Calculated properties

* SrMg2PtGa (space group No. 107): MVS calculated band gap 0.00 eV
* ScAgSe2 (space group No. 164): evGW0@PBEsol calculated band gap 1.86 eV
* CdZn4S2Se3 (space group No. 160): HSE06 hybrid DFT calculated band gap 2.30 eV
* In2VO5 (space group Cmcm), (001) surface, 15.4 Å film: HISS calculated band gap 3.28 eV
* BaSnF6 (001) surface (space group No. 225), 9.1 Å film: HSE06 hybrid DFT calculated band gap 7.73 eV
* Cs2SiH6 (110) surface (space group No. 225), 5.9 Å film: HISS+SOC calculated band gap 3.68 eV
* RbBi2Br7 (space group P-1): vdW-DF3-opt1 calculated band gap 2.77 eV
* SrZnGa (010) surface (space group No. 44), 11.3 Å film: HSE06 hybrid DFT calculated band gap 0.00 eV
* Pd8AuIn2 (space group No. 12): DFT (PBEsol) calculated band gap 0.00 eV
* Sc5Si2Te2, (001)-oriented film, about 11 Å thick (on the ordered crystal's own axes), with Ga for the outermost Sc: HISS calculated band gap 0.00 eV
* ScAgGa (space group P-62m): HSE06 hybrid DFT calculated band gap 0.00 eV
* Cu4Zr2TeS5 (space group No. 8): HSE06 hybrid DFT calculated band gap 0.79 eV
* BiSbSe2Cl2 (space group No. 6): HSE06+D3(BJ) calculated band gap 1.53 eV
* CuCoS2, (11-20)-oriented film, about 12 Å thick (on the ordered crystal's own axes), with Zn for the outermost Co: HSE06 hybrid DFT calculated band gap 0.00 eV
* Ba2ZnNAs (010) surface (space group No. 11), 4.1 Å film: BEEF-vdW calculated band gap 0.56 eV
* ScBr3 (space group No. 148), nanosheet, 4 layers: HSE06+D3 (remark: doubtful: the cell may not be fully relaxed) calculated band gap 4.42 eV [observed: bulk ScBr3 (R-3): optical gap 3.5 eV (p to d band edge, approximate, optical absorption)]
* ZrMn6AlIn4Sn (space group No. 187): r2SCAN meta-GGA calculated band gap 0.00 eV
* BaPt2Al2 (space group No. 139): HSE06 hybrid DFT calculated band gap 0.00 eV
* Ca4SnP (101) surface (space group No. 123), 12.3 Å film: HSE06 hybrid DFT calculated band gap 0.00 eV
* TaNiSi (space group No. 166): r2SCAN+rVV10 calculated band gap 0.00 eV
* Ta4NbGe3 (space group I4/mcm), (001) surface, 11.4 Å film: HSE06 hybrid DFT calculated band gap 0.00 eV
* CeIr2Sn2 (100) surface (space group No. 129), 4.4 Å film: r2SCAN meta-GGA calculated band gap 0.00 eV
* NaSbS2, (001)-oriented film, about 11 Å thick, with Tl for the outermost Na: HSE06 hybrid DFT calculated band gap 0.73 eV
* CaZn (110) surface (space group No. 221), 5.1 Å film: r2SCAN+rVV10 calculated band gap 0.00 eV
* Zr5Ti4Ir4 (space group I4/m), (101) surface, 11.9 Å film: HSE06 hybrid DFT calculated band gap 0.00 eV
* KBS2 (space group No. 167): r2SCAN meta-GGA calculated band gap 3.09 eV
* Y4Zn3Al (space group No. 166): HSE06 hybrid DFT calculated band gap 0.00 eV
* PdAg3 (0001) surface (space group No. 194), 11.6 Å film: HSE06 hybrid DFT calculated band gap 0.00 eV
* LaScO3 (001) surface (space group No. 11), 12.8 Å film: TASK (remark: doubtful: the result may have an error that comes from the set-up or the analysis) calculated band gap 5.06 eV [observed: bulk LaScO3 (Pnma): band gap 6.0 eV (onset of optical conductivity)]
* Zr5Ru (space group C2/m), (100) surface, 5.1 Å film: HSE06 hybrid DFT calculated band gap 0.00 eV
* MgCdZn2Te4 (11-20) surface (space group No. 160), 8.8 Å film: HSE06 hybrid DFT calculated band gap 2.65 eV
* Sn2PtS6 (space group No. 12), nanosheet, 1 layer: HSE06+D3 calculated band gap 2.46 eV